formula	space group	case	method	volume per atom [A^3/atom]	measured
cesium sulfide (Cs2S)	Fm-3m	-	PET-OMat-S (machine-learned potential)	46	Cs2S (Pnma): volume 39.93 Å³/atom (diffraction)
Ga4PAsSb2	Cm	+1.6% biaxial strain in the (001) plane	GGA-PBEsol	25	-
FeIrNi2 intermetallic	Pmm2	+1.5% uniaxial strain along [010]	GGA-PBE	12	-
In5GaP6	P-4m2	-	GGA-PBEsol	24	-
W2Ti2SSe7	Pm	-	GFN1-xTB (tight binding)	18	-
Cd2PCl	R3m	-	PBE+D3(BJ)	28	-
cadmium mercury zinc selenide (CdHgZnSe3)	P3m1	-	revPBE	29	-
Fe3Co2Mn intermetallic	P-3m1	-	GGA-PBEsol	11	-